DFT results

We ran DFT (r2SCAN) on cubic manganese metal (Mn) (Pm-3n) and found that its average volume per atom is 10 Å^3/atom. In experiments on Mn (I-43m), the volume is 12.20 Å³/atom (diffraction).
We ran r2SCAN+D3(BJ) on orthorhombic CaPdIn4 (Cmcm) and found that its average volume per atom is 23 Å^3/atom.
When tetragonal Ir3Ni (P4/mmm) is calculated with DFT (r2SCAN), the average volume per atom is 13 Å^3/atom.
We ran DFT (r2SCAN) on tetragonal CaPdMnGe2 (I-4m2) and found that its average volume per atom is 19 Å^3/atom.
We ran r2SCAN+rVV10 on tetragonal MoRh3Al2 (P4/mmm) and found that its average volume per atom is 14 Å^3/atom.
When orthorhombic ordered CaAl3.5Ga0.5 (C222) is calculated with DFT (r2SCAN), the average volume per atom is 21 Å^3/atom.
We ran r2SCAN+D3(BJ) on monoclinic Nb2WSe4S2 (Cm) and found that its average volume per atom is 21 Å^3/atom.
When tetragonal CoSn4 (P4/nbm) is calculated with DFT (PBEsol), the average volume per atom is 22 Å^3/atom.
When Co4Pd3Pt2Ni4 (Cm) is calculated with PET-OMat-S (machine-learned potential), the average volume per atom is 13 Å^3/atom.
When orthorhombic LaNi2Ga5 (Immm) is calculated with DFT (PBEsol), the average volume per atom is 16 Å^3/atom.
We ran PET-OMat-S (machine-learned potential) on orthorhombic YLuAu6 (Pmm2) and found that its average volume per atom is 20 Å^3/atom.
We ran optB88-vdW on monoclinic Sn4PtS8Se2 (Cm) and found that its average volume per atom is 24 Å^3/atom.
When AlIn2GaN4 (I-4) is calculated with DFT (PBEsol), the average volume per atom is 13 Å^3/atom.
When Ga2Al3P2Sb3 (Cm) is calculated with DFT (PBEsol), the average volume per atom is 25 Å^3/atom.
We ran EAM (force field) on TaNi2Al (Fm-3m) and found that its average volume per atom is 14 Å^3/atom.
When rhombohedral Ta3TiC4 (R-3m) is calculated with DFT (PBEsol), the average volume per atom is 11 Å^3/atom.